{"formula": "Nb3MoSi4", "sg": "Pm, No. 6", "xc": "MACE-MPA-0 (machine-learned potential)", "bulk modulus [GPa]": 193}
{"formula": "cubic SrTiO3", "sg": "Pm-3m", "case": "+2% uniaxial strain along [110]", "xc": "GW (G0W0@PBE)", "theoretical direct band gap [eV]": 3.515, "experiment": "unstrained SrTiO3 (cubic perovskite, Pm-3m): smallest direct gap = 3.75 eV"}
{"formula": "WTi3Si4", "sg": "Pmm2, No. 25", "xc": "r2SCAN", "atomic volume [Å³/atom]": 15}
{"formula": "Mo9PtNiCu", "sg": "P4mm, No. 99", "xc": "MACE-MPA-0 (machine-learned potential)", "atomic volume [Å³/atom]": 15}
{"formula": "Mg4TiSiO8", "sg": "F-43m, No. 216", "xc": "PBE", "atomic volume [Å³/atom]": 10}
{"formula": "NaLiBi2O6", "sg": "R3, No. 146", "xc": "MACE-MPA-0 (machine-learned potential)", "atomic volume [Å³/atom]": 13}
{"formula": "δ′-dititanium nitride", "sg": "I4_1/amd, No. 141", "case": "-1% biaxial strain in the (001) plane", "xc": "PBEsol", "out-of-plane strain ε_⊥ for the (001) orientation [%]": 0.577}
{"formula": "GaAlAs2", "sg": "P3m1", "xc": "GW (G0W0@PBE)", "theoretical direct band gap [eV]": 1.550}
{"formula": "YSi2TaO8", "sg": "I-4m2, No. 119", "case": "+4.5% shear strain between [001] and [110]", "xc": "PBEsol", "E_strain [meV atom⁻¹]": 6.533, "shear stress τ [GPa]": 4.248}
{"formula": "In4Se3S", "sg": "P3m1, No. 156", "xc": "PBE+D3(BJ)", "remark": "without LO-TO splitting", "highest optical phonon frequency at Γ [cm^-1]": 261}
{"formula": "Rb", "sg": "Im-3m", "xc": "PBEsol", "bulk modulus [GPa]": 3, "experiment": "bulk modulus = 2.6 GPa (cubic, 298 K)"}
{"formula": "barium iron niobate (Ba2FeNbO6)", "sg": "Amm2, No. 38", "case": "spins ferromagnetic", "xc": "PBEsol", "net magnetic moment μ [Bohr magnetons per atom]": 0.4}
{"formula": "Lu3Gd2Tl3", "sg": "P6_3/mcm, No. 193", "xc": "PBE+U", "net magnetic moment μ [Bohr magnetons per atom]": 0.0}
{"formula": "PbSiO4", "sg": "C2221", "xc": "PBE", "atomic volume [Å³/atom]": 19}
{"formula": "Sr2TiPbO6", "sg": "Fm-3m, No. 225", "xc": "MACE-MPA-0 (machine-learned potential)", "atomic volume [Å³/atom]": 14}
{"formula": "HfSiC2", "sg": "P6_3mc, No. 186", "case": "+1.5% biaxial strain in the (10-10) plane", "xc": "HSE06@PBE", "theoretical band-gap energy [eV]": 1.7}
{"formula": "Ge4SSe2Te", "sg": "Pm, No. 6", "case": "+4.5% uniaxial strain along [001], other dimensions held", "xc": "rev-vdW-DF2", "mean nearest-neighbour distance [angstrom]": 2.562, "minimum first-shell coordination distance d_min of S [angstrom]": 2.413, "longest S–X distance (X = first-shell neighbor) [angstrom]": 2.525}
{"formula": "K8CrO6", "sg": "P63cm", "xc": "PBE+U", "largest local magnetic moment (spin contribution) [Bohr magnetons]": 1.990}
{"formula": "antimony pentoxide (Sb2O5)", "sg": "P2_1/c, No. 14", "xc": "r2SCAN+rVV10", "theoretical band-gap energy [eV]": 1.1, "experiment": "Sb2O5 (phase not stated): band gap = 3.0 eV (anodic passive film on the metal)"}
{"formula": "La2ScAl3O9", "sg": "Cmmm, No. 65", "xc": "PBEsol", "hole conductivity effective mass (directional harmonic mean) [m_e]": 0.850}
{"formula": "C15 ThRu2", "xc": "PBEsol", "atomic volume [Å³/atom]": 18, "experiment": "volume = 18.67 Å³/atom (diffraction)"}
{"formula": "Ti3Al", "sg": "P63/mmc", "xc": "EAM (force field)", "atomic volume [Å³/atom]": 18, "experiment": "volume = 16.72 Å³/atom (300 K, diffraction)"}
{"formula": "Na3As-type sodium antimonide", "case": "-1.5% biaxial strain in the (0001) plane", "xc": "PBE+D3(BJ)", "remark": "without LO-TO splitting", "highest optical phonon frequency at Γ [cm^-1]": 217}
{"formula": "GeSbSe", "sg": "Pnna", "case": "+1.5% biaxial strain in the (001) plane", "xc": "PET-OMAD-S+D3(BJ) (machine-learned potential)", "atomic volume [Å³/atom]": 27}
{"formula": "Ti3IrSi4", "sg": "Pm, No. 6", "case": "+1% biaxial strain in the (001) plane, other dimensions held", "xc": "PBE", "theoretical band-gap energy [eV]": 0.0}
{"formula": "SrAl2HfO6", "sg": "R32, No. 155", "xc": "PBEsol", "remark": "doubtful", "hole conductivity effective mass (directional harmonic mean) [m_e]": 1.957}
{"formula": "Ag3Cu3Sn2", "sg": "Amm2, No. 38", "case": "+2% biaxial strain in the (010) plane", "xc": "PBE", "average DOS within approximately ±0.2 eV of the Fermi level [states/eV per atom]": 0.292, "average in-plane stress (σ_xx + σ_yy)/2 (tensile > 0) [GPa]": 1.910}
{"formula": "YAP (yttrium orthoaluminate)", "xc": "LDA", "theoretical band-gap energy [eV]": 5.6}
{"formula": "Ti3V3Al2C4", "sg": "P-3m1, No. 164", "xc": "SevenNet-l3i5 (machine-learned potential)", "softest optical mode frequency at q = 0 (negative if unstable) [cm^-1]": 49.59}
{"formula": "WMoO6", "sg": "P4cc", "case": "-0.5% biaxial strain in the (100) plane", "xc": "PBE", "E_strain [meV atom⁻¹]": 0.247, "average in-plane stress (σ_xx + σ_yy)/2 (tensile > 0) [GPa]": -0.596}
{"formula": "Cu2BaGeO4", "sg": "P-3m1, No. 164", "xc": "MACE-MPA-0 (machine-learned potential)", "softest optical mode frequency at q = 0 (negative if unstable) [cm^-1]": -197.1}
{"formula": "Ta2NbSi6", "sg": "C222", "xc": "PBE", "total density of states (TDOS) at E_F [states/eV per atom]": 0.358}